Simulation summary

| formula | symmetry | system | measured | method | remark | result |
|---|---|---|---|---|---|---|
| ScAg$_5$Si (scandium silver silicide) | No. 123 | - | - | r²SCAN | - | resistivity ρ at 300 K 22.7 uOhm cm |
| intermetallic MnFe$_2$Pt | No. 166 | - | - | r²SCAN | not the ground state | formation energy per atom -0.05 eV atom⁻¹ |
| ordered BeHgS$_{0.5}$Te$_{1.5}$ | No. 25 | (001) biaxial strain, ε$_∥$ = -3%, ε$_⊥$ = 0 | - | HSE06 | - | calculated minimum direct energy gap 1.010 eV; E$_{strain}$ 18.38 meV atom⁻¹; mean biaxial stress (tension positive) -4.030 GPa |
| Ba$_2$SrLaO$_4$ (barium strontium lanthanum oxide) | No. 12 | - | - | r²SCAN | - | volume per atom 18.9 A^3/atom |
| Zr4V2C3 | P31m | on the lattice of Nb4V2C3 | - | HISS | - | calculated band gap 0.00 eV |
| Sr$_4$Cu$_2$N (strontium copper nitride) | No. 139 | - | - | r²SCAN | - | density of states N(E) averaged over approximately E$_F$ ± 0.2 eV 0.503 states/eV per atom |
| MgZnSe2 | R-3m | - | - | WC | - | volume per atom 19.9 A^3/atom |
| omega-Nb | - | +1.5% uniaxial deformation along [1$\bar{1}$00] | - | PET-OMAD-S (machine-learned potential) | without LO-TO splitting | highest-frequency Γ mode without LO–TO splitting 173 cm-1 |
| Ti$_2$Te (titanium telluride) | No. 194 | - | - | optB88-vdW | without LO-TO splitting | highest-frequency Γ mode without LO–TO splitting 318 cm-1 |
| Zr$_3$C (zirconium carbide) | No. 167 | - | - | r²SCAN | - | volume per atom 19.1 A^3/atom |
| KSe$_4$S$_4$ | No. 82 | - | - | r2SCAN+D4 | - | volume per atom 30.7 A^3/atom |
| VNbMoP$_3$ (vanadium niobium molybdenum phosphide) | No. 146 | under biaxial strain of +0.8% in the (0001) plane | - | SOGGA | - | volume per atom 14.2 A^3/atom |
| γ′-GaSe | No. 166 | under biaxial strain of -4.5% in the (0001) plane | unstrained GaSe (P63/mmc): volume = 24.24 Å³/atom (diffraction) | rev-vdW-DF2 | - | volume per atom 23.4 A^3/atom |
| RbTlI$_2$O$_6$ | No. 6 | - | - | BLYP | - | volume per atom 21.7 A^3/atom |
| ordered Zr$_{0.5}$Ti$_{0.5}$AgSi$_2$ | No. 99 | - | - | PBEsol | - | density of states N(E) averaged over approximately E$_F$ ± 0.2 eV 0.401 states/eV per atom; G$_{VRH}$ 74.91 GPa; aggregate Young's modulus Y (VRH) 189.4 GPa; single-crystal elastic constant C11 220.0 GPa; single-crystal elastic constant C12 127.4 GPa; single-crystal elastic constant C13 84.21 GPa |
| Cd$_2$Sn$_2$As$_2$BiSb | No. 5 | - | - | r²SCAN | without LO-TO splitting | highest-frequency Γ mode without LO–TO splitting 202 cm-1 |
| Ir2CoNiCu2Al6 | I4mm | - | - | LAK | doubtful: it includes the strain energy of another functional's geometry | formation energy per atom -0.60 eV atom⁻¹ |
| ordered Cs$_{0.2}$Rb$_{0.8}$I$_{0.4}$Cl$_{0.6}$ | No. 71 | - | - | r²SCAN | - | largest normal-mode wavenumber at the simulation cell's Brillouin-zone center 135.5 cm-1; mixing energy relative to CsRb$_4$I$_5$ and CsRb$_4$Cl$_5$ in the Immm structure 30.69 meV atom⁻¹ |
| LuInB$_2$O$_6$ | No. 148 | constrained to the LuGaB$_2$O$_6$ lattice | - | r²SCAN | - | average nearest-neighbor distance 1.511 Å; mean In-site bond distance (CN = 6) 2.097 Å |
| Sn$_3$S$_2$Te | No. 164 | - | - | PET-MAD-S 1.6 (machine-learned potential) | - | formation energy per atom -0.35 eV atom⁻¹ |
| CsCl-type CoSi | - | under biaxial strain of -1.5% in the (001) plane | - | LDA | - | magnetic moment 0.13 μB/atom |
| Cs$_2$NaIrF$_6$ (cesium sodium iridium fluoride) | No. 225 | - | - | HSE06 | - | formation energy per atom -2.45 eV atom⁻¹ |
| Mg2RuGa3 | R-3m | -3% biaxial strain in the (0001) plane, other dimensions held | - | SevenNet-l3i5 (machine-learned potential) | - | E$_{strain}$ 20.34 meV atom⁻¹; mean biaxial stress (tension positive) -7.010 GPa |
| intermetallic Ti$_2$TaAl$_3$ | No. 65 | - | - | PET-MAD-S 1.6 (machine-learned potential) | - | formation energy per atom -0.39 eV atom⁻¹ |